First-principles data

Crystal & Space group & Case & measured & Functional & Remark & Volume [Å³/atom] \\
\hline
LaN (lanthanum nitride) & F-43m & - & LaN (Fm-3m): volume 18.62 Å³/atom (diffraction) & AM05 & - & 21.4 \\
Ga7AlS8 & P3m1 & +0.5% uniaxial strain along [11-20] & - & HSE06+D3(BJ) & - & 20.9 \\
Al2Ga2PAs3 & R3m & - & - & GGA-PBEsol & - & 22.1 \\
TiAgCuFr2S4 & C222 & +2% uniaxial strain along [010] & - & r²SCAN & - & 27.8 \\
ordered MgTe0.75Se0.25 & Pm-3m & - & - & BLYP+D3(BJ) & - & 24.0 \\
Pt3Au6ZnHg2 & Cmm2 & -2% biaxial strain in the (100) plane & - & GAM & - & 18.1 \\
TaPd2In & P4/mmm & - & - & HSE & - & 16.7 \\
Mo2ZrHfN4 & P2/m & - & - & r²SCAN & - & 11.0 \\
Ga6InAs5Sb2 & Imm2 & at 4.5 GPa & - & PET-OMat-S (machine-learned potential) & - & 24.5 \\
ordered Ba0.8Ca0.2O & I4/m & - & - & rigid-ion Morse (force field) & - & 19.3 \\
CdAu2I4 & I-42m & - & - & BEEF-vdW & - & 40.2 \\
V2ZrC & P63/mmc & - & - & PET-OMat-S (machine-learned potential) & - & 13.9 \\
Sn2InCuBa & Imm2 & - & - & optB88-vdW & - & 27.2 \\
PdMo & Pmma & - & - & r²SCAN & - & 15.0 \\
BeCd3SeTe3 & R3m & - & - & GGA-PBEsol & - & 29.5 \\
TiRb2Cl4Br2 & I4/mmm & +0.8% biaxial strain in the (001) plane & - & r2SCAN+rVV10 & - & 28.4 \\
Al3Ga2P3Sb2 & R3m & - & - & HSE & - & 23.7 \\
LiPtIn2 & Fm-3m & - & - & GAM & - & 18.6 \\
WMoS3Se & P3m1 & at 1 GPa & - & GFN1-xTB (tight binding) & doubtful: it relaxed to a cell whose proportions differ from the given one's by over 8% & 17.4 \\
3R-niobium diselenide & - & - & volume 21.62 Å³/atom (diffraction) & HSE06+D3(BJ) & - & 20.2 \\
Zn2In4Ca & I4/mmm & - & - & N12 & - & 22.8 \\
Cu2La6SiGeSe14 & P3 & - & - & r2SCAN+D3(BJ) & - & 25.3 \\
Al2TeSe4 & I4/m & -3% uniaxial strain along [110] & - & PET-OMAD-S (machine-learned potential) & - & 24.5 \\
KRbH2I4 & I222 & - & - & HISS & - & 37.0 \\
Zn5CdO6 & Pmm2 & - & - & r2SCAN-L & - & 12.7 \\
LaO2 & Fm-3m & - & - & GGA-PBEsol & - & 15.2 \\
zinc-blende boron phosphide & - & -2% biaxial strain in the (110) plane & unstrained BP (F-43m): volume 11.77 Å³/atom (diffraction) & r²SCAN & - & 11.2 \\
GaInAsP & P-4m2 & -1.5% uniaxial strain along [001] & - & GFN1-xTB (tight binding) & - & 24.4 \\
CuAl2-type iron digermanide & - & - & - & HSEsol & - & 14.4 \\
Al3In4P6Sb & Cm & - & - & PET-OMAD-S (machine-learned potential) & - & 24.2 \\
Al5W & R32 & - & - & HISS & - & 15.0 \\
Mo2HfSiC4 & P3m1 & - & - & HSE & - & 12.6 \\